Calculated properties

With SCAN, we obtain for a neutral As-on-Sb antisite (AsSb) (site 2 of 2) in ordered GaP0.25As0.25Sb0.5 (P3m1) (32-atom supercell, elemental reference states) (remark: doubtful: it includes the strain energy of another functional's geometry) a defect formation enthalpy ΔH_f of -0.5 eV.
Calculations on the VMnC2(11-20) surface (P-6m2) (8.0 Å thick layer) with PET-OMat-S (machine-learned potential) yield a surface formation energy of 3.1 J/m^2.
With GGA-PBE, we obtain for a neutral N monovacancy (VN) (site 7 of 8) in ordered Si2.5Ge0.5N4 (Pm) (42-atom supercell, elemental reference states) a defect formation enthalpy ΔH_f of 5.4 eV.
Calculations on the (0001) surface of Ni2In3 (P-3m1) (15.8 Å film) with r2SCAN meta-GGA (remark: doubtful: it includes the strain energy of another functional's geometry) yield a surface formation energy of 1.2 J/m^2.
Calculations on Sn2Nb (Fddd) with PET-MAD-S 1.6 (machine-learned potential) yield an atomic volume of 22 A^3/atom. In experiments on Sn2Nb (Fddd), the volume is 22.19 Å³/atom (diffraction).
With HSE06 hybrid DFT, we obtain for a neutral Sn-on-Te antisite (SnTe) in SnPbTe2 (R-3m) (28-site supercell) (remark: doubtful) a net μ_spin per cell of 0.000 μB.
Calculations on MoPI (P6_3mc) with PBE+D3(BJ) yield a density of electronic states g(E) within roughly 0.2 eV on either side of the Fermi level of 0.255 states/eV per atom.
With PET-OMat-S+D3(BJ) (machine-learned potential), we obtain for a neutral Se monovacancy (VSe) (site 2 of 3) in ordered W0.5Mo0.5Se1.5Te0.5 (P3m1) (24-atom supercell, elemental reference states) a defect formation enthalpy ΔH_f of 3.6 eV.
With GGA-PBEsol, we obtain for a neutral Sc vacancy in Sc2O2S (P63/mmc) (30-atom cell) (remark: doubtful) a net μ_spin per cell of 0.920 μB.
With GGA-PBEsol, we obtain for a neutral Sr monovacancy (VSr) in C15 Al2Sr (24-site supercell) a density of electronic states g(E) within roughly 0.4 eV on either side of the Fermi level of 0.548 states/eV per atom.
Calculations on neutral interstitial O (O_i) in RhF3 (R-3c) (32-site supercell) with vdW-DF-C09 yield a calculated maximum gap around the Fermi energy of 0.816 eV and a calculated HOMO-LUMO gap of 0.816 eV.
With GGA-PBEsol, we obtain for ordered In0.8Al0.2As0.2P0.8 (Cm) a calculated maximum gap around the Fermi energy of 0.472 eV and a calculated HOMO-LUMO gap of 0.472 eV.